Calculated properties

Zr2TiC3 in I4/mmm, W substituting for Ti, 1 in 5
functional: r2SCAN+SOC
energy of substitution: 1.46 eV

vacancy-ordered double perovskite TiRb2Cl6
functional: vdW-DF
compression modulus: 15 GPa

Sb2SeTe2, neutral Te-on-Sb antisite (next to 2 Se and 4 Te) in a sheet, 20-atom cell, from the pure elements
functional: HSE06 hybrid DFT
remark: doubtful: it includes the strain energy of another functional's geometry
energy of formation: 1.26 eV

SnCu2S2Se(110) surface in Cmc21, 17.3 Å thick layer
functional: N12-SX
calculated direct band gap: 0.621 eV

CuHgF5 in C2/m, Cd substituting for Cu, 1 in 4
functional: optPBE-vdW
remark: doubtful: it includes the strain energy of another functional's geometry
energy of substitution: -0.66 eV

ordered Sc0.6Ga0.4N(010) surface in Immm, 8.9 Å thick layer
functional: HISS
CBM depth below vacuum: 2.29 eV

Eu in P63/mmc, (10-10) surface, 9.9 Å film
functional: r2SCAN meta-GGA
vacuum work function: 2.95 eV
observed: Eu (bcc, Im-3m): work function 2.5 eV (photoemission)

ZrBaO3 in Imma, K(Ba) center, substituted fraction x = 1/8
functional: DFT (PBEsol)
unit cell dimension a: 5.910 Å
unit cell dimension b: 8.357 Å
unit-cell parameter c: 5.911 Å
mean dopant–neighbour distance over the 12 closest atoms: 3.019 Å
relative change in volume per atom: 0.146 %

AgLiCs2Br2Cl2 in Pmm2
functional: N12
median optical excitation energy: 8.757 eV

SnCuHf in P4/nmm, Ti(Hf) center, substituted fraction x = 1/8
functional: DFT (PBEsol)
energy of substitution: 0.25 eV

B2 RuV in Pm-3m, As(V) center, substituted fraction x = 1/16
functional: PET-OMat-S (machine-learned potential)
energy of substitution: -0.36 eV

GaAgOS(001) surface in P21/c, 5.8 Å thick layer
functional: r2SCAN meta-GGA
calculated direct band gap: 2.442 eV